With HSE06, we obtain for tetragonal Cs2PdH4 [P4_2/mnm] a calculated largest gap near EF of 4.173 eV and a calculated energy gap between occupied and unoccupied states of 4.173 eV.

With HSE06, we obtain for a two-dimensional (2D) nanosheet of monoclinic V2CdCl6 [C2/m] (2-layer slab) (remark: not the ground state) an electron effective mass m* of 0.59 m_0.

With r2SCAN, we obtain for monoclinic HfNiSiGe [Pm] a volume of 14.9 Å³/atom.

With PBEsol, we obtain for LaCu2InGe [P4/nmm] a C33 of 134.9 GPa, a C44 of 59.41 GPa, a νH of 0.275, an aggregate compressional wave velocity VP of 4.544 km s⁻¹, a transverse sound velocity vt of the polycrystalline aggregate of 2.531 km s⁻¹ and a Debye temperature derived from elastic moduli of 314.3 K.

Calculations on a (110)-oriented tetragonal TiAuAl surface [I4mm] (4.1 Å thick film) with HSE06 yield a workfunction of 4.46 eV.

With PBEsol, we obtain for the (001) surface of ZrTaSi [I4/mmm] (21.9 Å film) an electronic density of states near the Fermi level (within about 0.2 eV) of 0.639 states/eV per atom.

Calculations on orthorhombic Mg2NiCoSb2 [Ibam] with MACE-MPA-0 (machine-learned potential) yield a formation energy of -0.28 eV per atom.

With r2SCAN+rVV10, we obtain for Zr substituting for Ti in TiB2 [P-3m1] (1 in 18) an electronic density of states near the Fermi level (within about 0.4 eV) of 0.129 states/eV per atom.

With HSE06, we obtain for a (100)-oriented orthorhombic HfSn2GeO8 surface [Cmmm] (9.9 Å thick film) an ionization potential of 7.97 eV.

Calculations on tetragonal Rb2NiCl5 [I4mm] with PBEsol+DMFT yield a maximum dynamically screened moment of a d shell in the paramagnetic state of 1.029 μB and a maximum short-time (τ = 0) d-shell moment of 1.383 μB.

With r2SCAN, we obtain for the Mg_Bi defect in monoclinic Na2YBiTe4 [P2/m] (1 out of 4) a calculated largest gap near EF of 1.995 eV and a calculated energy gap between occupied and unoccupied states of 0.000 eV.

With HSE06, we obtain for a two-dimensional (2D) nanosheet of monoclinic MnRhCl6 [C2] (2-layer slab) a calculated energy band gap of 1.30 eV.

With r2SCAN, we obtain for a neutral Cd vacancy in a sheet of CdCl2 (36-atom cell) an ionization potential of 8.33 eV.

Calculations on hexagonal Ta2Ni3Zn [P6_3/mmc] with vdW-DF3-opt1 yield an electronic density of states near the Fermi level (within about 0.4 eV) of 1.075 states/eV per atom.

With LDA, we obtain for Cd substituting for Ge in orthorhombic MgGeN2 [Pna21] (1 in 8) a calculated largest gap near EF of 2.172 eV and a calculated energy gap between occupied and unoccupied states of 0.022 eV. In experiments on MgGeN2 (Pna21), the band gap is 4.28 eV (film, optical transmittance).

Calculations on Ba3La4O9 [R3] with r2SCAN yield a formation energy of -3.36 eV per atom.